{"formula": "trigonal Zr2Pt2Se5Te3", "sg": "#156", "case": "-1.2% biaxial strain in the (0001) plane", "xc": "rev-vdW-DF2", "density of states within about 0.4 eV of the Fermi energy [states/eV per atom]": 0.334, "energy relative to the unstrained structure [meV atom⁻¹]": 3.008, "mean in-plane normal stress in the tension-positive convention [GPa]": -1.618}
{"formula": "trigonal Fe3Pt2Ni5", "sg": "#156", "xc": "EAM (force field)", "elastic stiffness coefficient c44 [GPa]": 44.67, "ν_H": 0.361, "polycrystalline longitudinal sound velocity [km/s]": 4.296, "v_t (polycrystal) [km/s]": 2.004, "θ_D from elastic constants [K]": 295.8}
{"formula": "tetragonal Ca3CePd4", "sg": "#123", "xc": "MACE-MPA-0 (machine-learned potential)", "E_f [eV/atom]": -0.7}
{"formula": "CF2OS", "sg": "P21/c", "case": "-2.25% biaxial strain in the (010) plane, other dimensions held", "xc": "HSE06+D3", "calculated E_gap [eV]": 5.0}
{"formula": "triclinic C14H10Br4FeS9", "sg": "#2", "xc": "r²SCAN+D3(BJ)", "remark": "without LO-TO splitting", "top zone-centre optical mode [cm^-1]": 3130}
{"formula": "hexagonal BaNiO3", "sg": "#186", "case": "+2% biaxial strain in the (10-10) plane", "xc": "PBEsol", "calculated E_gap [eV]": 1.0}
{"formula": "orthorhombic Sr2SnO4", "sg": "#70", "xc": "HSE06", "optical absorption threshold at 10 per micron [eV]": 4.909, "optical reflectivity at a wavelength of 589 nm [%]": 8.187, "optical constant n at 589 nm": 1.802, "optical constant k at λ = 589 nm": 0.000, "optical constant n at 193 nm": 2.044, "optical constant k at λ = 193 nm": 0.564}
{"formula": "B2 SrO", "xc": "MACE-MPA-0+D3(BJ) (machine-learned potential)", "atomic volume [Å^3/atom]": 15, "lab value": "SrO (Fm-3m): volume = 14.99 Å³/atom (diffraction)"}
{"formula": "monoclinic C12H12S4", "sg": "#14", "case": "at 3 GPa", "xc": "r²SCAN+D3(BJ)", "hole effective mass (harmonic mean over directions) [mₑ]": 0.658}
{"formula": "ZnHfO3", "sg": "R-3", "xc": "mTASK", "remark": "doubtful", "hole effective mass (harmonic mean over directions) [mₑ]": 1.593}
{"formula": "bcc Ar", "sg": "Im-3m", "xc": "HSE06+D3", "calculated E_gap [eV]": 10.2, "lab value": "Ar (Fm-3m): band gap = 14.2 eV (exciton series limit in absorption and reflection)"}
{"formula": "orthorhombic InGaS2Se", "sg": "#36", "xc": "HSE06+D3(BJ)", "calculated E_gap [eV]": 2.4}